DFT results

At the hybrid DFT (HSE06) level, Na$_8$As$_2$Po (space group Immm) shows a theoretical band gap of 0.7 eV.

According to hybrid DFT (HSE06), Bi$_3$O$_4$F (space group C2) has a theoretical band gap of 3.6 eV.

According to r²SCAN+U, La$_4$Co$_3$RuO$_{12}$ (space group P$\bar{1}$) has a theoretical band gap of 1.0 eV.

According to hybrid DFT (HSE06), Sr8Cr3N8 (space group C2/m) has a theoretical band gap of 0.5 eV.

At the GW (G0W0@r²SCAN) level, Sr2WO5 (space group Pnma) shows a theoretical band gap of 4.9 eV. Experiment gives Sr2WO5 (Pna21) a band gap of 4.0 eV (powder, UV-vis diffuse reflectance).

At the hybrid DFT (HSE06) level, Fr$_2$LiGa$_3$F$_{12}$ (space group R$\bar{3}$m) shows a theoretical band gap of 7.9 eV.

According to hybrid DFT (HSE06), Fr$_2$NaTbI$_6$ (space group Fm$\bar{3}$m) (remark: 4f levels left out) has a theoretical band gap of 4.2 eV.

According to hybrid DFT (HSE06), NaLa$_2$(CO$_3$)$_3$F (space group P$\bar{6}$m2) has a theoretical band gap of 6.0 eV.